Task: estimate the vdW-DF3-opt1 result for La2CuAu3Sn4 (P-4m2) (+1.6% biaxial strain in the (110) plane).
Answer: D(E) averaged from about 0.2 eV below to about 0.2 eV above EF 0.403 states/eV per atom

Task: estimate the mTASK result for hexagonal UAs (P6_3/mmc) (started as NiAs type).
Answer: D(E) averaged from about 0.2 eV below to about 0.2 eV above EF 1.248 states/eV per atom, ⟨vF⟩ 1.092 10⁵ m/s, electron spin polarization in an energy window around EF 100 % and largest local magnetic moment (spin contribution) 2.841 μB
As measured, UAs (Fm-3m) has an ordered moment of 2.25 μB (for U, low-temperature ordered state).

Q: What does LDA give for TiMoCo6 (P-6m2) (at 8 GPa)?
A: The D(E) averaged from about 0.2 eV below to about 0.2 eV above EF is 0.908 states/eV per atom.

Task: estimate the r²SCAN+D3(BJ) result for trigonal Ti2S3Te (P3m1).
Answer: D(E) averaged from about 0.2 eV below to about 0.2 eV above EF 0.326 states/eV per atom, G_VRH 25.98 GPa, VRH-averaged elastic modulus E 63.74 GPa, single-crystal elastic constant C11 125.6 GPa, single-crystal elastic constant C12 28.77 GPa and single-crystal elastic constant C13 11.14 GPa

Q: What does r2SCAN give for orthorhombic Ni3Se2 (Cmcm) (on the lattice of Ni3S2)?
A: The D(E) averaged from about 0.2 eV below to about 0.2 eV above EF is 0.628 states/eV per atom.

Q: What does MS-B86bl give for cubic Cu3AsS4 (P-43m) (+3% uniaxial strain along [001], other dimensions held)?
A: The D(E) averaged from about 0.2 eV below to about 0.2 eV above EF is 0.353 states/eV per atom, the E_strain is 4.278 meV per atom and the uniaxial tensile stress (negative in compression) is 3.168 GPa.

Q: What does PBEsol give for tetragonal Ni4Fe3Si (I4/mmm)?
A: The D(E) averaged from about 0.2 eV below to about 0.2 eV above EF is 0.791 states/eV per atom, the electron spin polarization in an energy window around EF is -32.89 %, the G_VRH is 89.97 GPa, the VRH-averaged elastic modulus E is 236.0 GPa, the single-crystal elastic constant C11 is 261.6 GPa and the single-crystal elastic constant C12 is 183.6 GPa.

Q: What does r2SCAN give for tetragonal Mo4V3 (I4/mmm) (-1.5% biaxial strain in the (110) plane)?
A: The D(E) averaged from about 0.2 eV below to about 0.2 eV above EF is 0.583 states/eV per atom, the E_strain is 6.954 meV per atom and the average of the two in-plane principal stresses (tension taken as positive) is -4.978 GPa.

Task: estimate the HSE06 result for orthorhombic AlGaZn2La (Imm2).
Answer: D(E) averaged from about 0.2 eV below to about 0.2 eV above EF 0.231 states/eV per atom

Q: What does HSE12s give for rhombohedral Mo2VTi2 (R-3m) (at 4 GPa)?
A: The D(E) averaged from about 0.2 eV below to about 0.2 eV above EF is 0.979 states/eV per atom.

Q: What does AM05 give for tetragonal HgCd4O5 (I4/m)?
A: The D(E) averaged from about 0.2 eV below to about 0.2 eV above EF is 0.172 states/eV per atom.

Task: estimate the v2-sregTM result for monoclinic Sn3GaPt2Ca2 (Cm) (at 1 GPa).
Answer: D(E) averaged from about 0.2 eV below to about 0.2 eV above EF 0.310 states/eV per atom

Q: What does r²SCAN+D3(BJ) give for 1T-ZrTe2 (P-3m1) (-1% uniaxial strain along [11-20])?
A: The D(E) averaged from about 0.2 eV below to about 0.2 eV above EF is 0.237 states/eV per atom, the ⟨vF⟩ is 4.077 10⁵ m/s, the E_strain is 0.713 meV per atom and the uniaxial tensile stress (negative in compression) is -0.749 GPa.

Q: What does r2SCAN give for hexagonal Al3Hf4 (P6/mmm) (+4.5% biaxial strain in the (0001) plane, other dimensions held)?
A: The D(E) averaged from about 0.2 eV below to about 0.2 eV above EF is 0.369 states/eV per atom, the E_strain is 69.36 meV per atom and the average of the two in-plane principal stresses (tension taken as positive) is 11.74 GPa.

Task: estimate the LDA result for monoclinic AuCuSc3 (P2/m).
Answer: D(E) averaged from about 0.2 eV below to about 0.2 eV above EF 1.157 states/eV per atom

Task: estimate the OFR2 result for Co3Pt2Ni (P3m1).
Answer: D(E) averaged from about 0.2 eV below to about 0.2 eV above EF 0.989 states/eV per atom, electron spin polarization in an energy window around EF -65.05 % and largest local magnetic moment (spin contribution) 1.974 μB

Q: What does MS-PBEl give for Pd2Te3 (R-3)?
A: The D(E) averaged from about 0.2 eV below to about 0.2 eV above EF is 0.474 states/eV per atom.

Q: What does PBEsol give for CoPt7 (Fm-3m)?
A: The D(E) averaged from about 0.2 eV below to about 0.2 eV above EF is 1.575 states/eV per atom, the electron spin polarization in an energy window around EF is -26.97 %, the G_VRH is 90.89 GPa, the VRH-averaged elastic modulus E is 245.8 GPa, the single-crystal elastic constant C11 is 371.3 GPa and the single-crystal elastic constant C12 is 230.4 GPa.

Q: What does r2SCAN give for Co3Al4 (I4/mmm) (+0.75% biaxial strain in the (001) plane)?
A: The D(E) averaged from about 0.2 eV below to about 0.2 eV above EF is 0.264 states/eV per atom, the electron spin polarization in an energy window around EF is -4.85 % and the largest local magnetic moment (spin contribution) is 1.554 μB.

Q: What does r2SCAN give for tetragonal MoNb2Si2 (P4/mbm)?
A: The D(E) averaged from about 0.2 eV below to about 0.2 eV above EF is 0.555 states/eV per atom.

Task: estimate the r²SCAN+rVV10 result for tetragonal CuCoNb2 (I4/mmm) (+3% uniaxial strain along [110], other dimensions held).
Answer: D(E) averaged from about 0.2 eV below to about 0.2 eV above EF 0.900 states/eV per atom, E_strain 12.91 meV per atom and uniaxial tensile stress (negative in compression) 9.218 GPa

Q: What does LDA give for rhombohedral MoCu2Cl6 (R-3) (-0.75% biaxial strain in the (0001) plane)?
A: The D(E) averaged from about 0.2 eV below to about 0.2 eV above EF is 0.470 states/eV per atom, the electron spin polarization in an energy window around EF is 99.98 % and the largest local magnetic moment (spin contribution) is 1.635 μB.

Q: What does LDA give for L10 PtCo (+2.25% shear strain between [100] and [001])?
A: The D(E) averaged from about 0.2 eV below to about 0.2 eV above EF is 1.189 states/eV per atom, the ⟨vF⟩ is 3.776 10⁵ m/s, the electron spin polarization in an energy window around EF is -50.49 %, the largest local magnetic moment (spin contribution) is 1.666 μB, the E_strain is 3.214 meV per atom and the shear component of the stress tensor is 3.579 GPa.
Measurements on PtCo (P4/mmm) find an ordered moment of 1.7 μB (for Co, on a powder).

Q: What does HISS give for tetragonal InPt2Pu2 (P4/mbm) (remark: not the ground state)?
A: The D(E) averaged from about 0.2 eV below to about 0.2 eV above EF is 0.417 states/eV per atom, the electron spin polarization in an energy window around EF is -3.30 % and the largest local magnetic moment (spin contribution) is 4.741 μB.